rhombohedral ordered Cd0.25Zn0.75S (space group R3m, no. 160), 1.5 GPa by HSE06 → computed smallest valence-to-conduction band gap at the same k-point 2.750 eV; vs measured: Cd0.25Zn0.75S (alloy, P63mc): band gap 3.2 eV (film, optical absorption)
rhombohedral O12 Sc6 W1 (space group R-3, no. 148), fixed Ti6WO12 cell by HSE06 → computed smallest valence-to-conduction band gap at the same k-point 4.758 eV
LuNbO4 (space group P21/c) by AM05 → computed smallest valence-to-conduction band gap at the same k-point 1.978 eV
monoclinic Li2 Lu1 Se4 Y1 (space group P2/m, no. 10), fixed Li2LaYSe4 cell by HSE06 → computed smallest valence-to-conduction band gap at the same k-point 2.663 eV
monoclinic MgWO4, -2% (001) biaxial strain by r²SCANh → computed smallest valence-to-conduction band gap at the same k-point 4.847 eV; vs measured: unstrained MgWO4 (wolframite, monoclinic, P2/c): band gap 4.06 eV
monoclinic Br4 In1 Rb1 Tl2 (space group P2/m, no. 10) by LDA → computed smallest valence-to-conduction band gap at the same k-point 1.907 eV
HfTi4S10 (space group C2/m), +1.6% biaxial strain in the (001) plane, other dimensions held by GW (G0W0@r²SCAN) → computed smallest valence-to-conduction band gap at the same k-point 1.271 eV
monoclinic Cs1 Ir3 Rb2 Te6 (space group Cm, no. 8) by DD-r²SCANH → computed smallest valence-to-conduction band gap at the same k-point 1.789 eV
orthorhombic In1 O4 Ta1 (space group Cmmm, no. 65) by WC → computed smallest valence-to-conduction band gap at the same k-point 2.537 eV
trigonal Ba1 Bi1 O6 V1 (space group P312, no. 149) by PBEsol+U → computed smallest valence-to-conduction band gap at the same k-point 1.239 eV
SrC2-I, +1.2% (110) biaxial strain by PBEsol0 → computed smallest valence-to-conduction band gap at the same k-point 4.442 eV
pyrochlore Lu2Ti2O7 (space group Fd-3m, no. 227) by HSE06 → computed smallest valence-to-conduction band gap at the same k-point 4.360 eV
monoclinic Co3 Cs2 K1 Se6 (space group C2/m, no. 12), -2.4% (100) biaxial strain by HLE16 → computed smallest valence-to-conduction band gap at the same k-point 0.751 eV
cubic Cd1 F6 Zr1 (space group Fm-3m, no. 225) by PBEsol → computed smallest valence-to-conduction band gap at the same k-point 6.335 eV
KLiHgSe2 (space group I-4m2) by r²SCAN0 → computed smallest valence-to-conduction band gap at the same k-point 2.267 eV
tetragonal ordered Ge0.25Si0.75 (space group I-42d, no. 122), uniaxial strain ∥ [100]: -3% by mBJ → computed smallest valence-to-conduction band gap at the same k-point 1.199 eV
monoclinic Ba1 Mo2 O8 Sr1 (space group Pm, no. 6) by LDA (remark: doubtful: the result may owe much to the strain of another method's geometry) → computed smallest valence-to-conduction band gap at the same k-point 4.127 eV; vs measured: Ba1 Mo2 O8 Sr1 (alloy, I41/a): band gap 4.71 eV (nanostructure, UV-visible absorption)
orthorhombic Al1 As4 Ga2 In1 (space group Amm2, no. 38) by r²SCAN+D4 → computed smallest valence-to-conduction band gap at the same k-point 0.896 eV
MgAl2Te4 (space group R-3m) by M05 → computed smallest valence-to-conduction band gap at the same k-point 2.398 eV
beta-CuCNS (space group P63mc, no. 186), -0.5% (10-10) biaxial strain by LDA → computed smallest valence-to-conduction band gap at the same k-point 2.091 eV; vs measured: CuCNS (rhombohedral beta-CuCNS, R3m): smallest direct gap 3.84 eV (film, UV-vis absorption)
Ga4TeSeS2 (space group Cm), +2% biaxial strain in the (100) plane, other dimensions held by LDA → computed smallest valence-to-conduction band gap at the same k-point 0.412 eV
orthorhombic ordered Sn0.125Si0.875 (space group Amm2, no. 38), uniaxial strain ∥ [001]: +0.75% by r2SCAN → computed smallest valence-to-conduction band gap at the same k-point 0.548 eV
rhombohedral Al2 C1 N1 O1 Y1 (space group R-3m, no. 166) by evGW@r²SCAN → computed smallest valence-to-conduction band gap at the same k-point 2.146 eV
rhombohedral Cl6 K1 V1 (space group R-3, no. 148), fixed RbVCl6 cell by HSE06 → computed smallest valence-to-conduction band gap at the same k-point 2.032 eV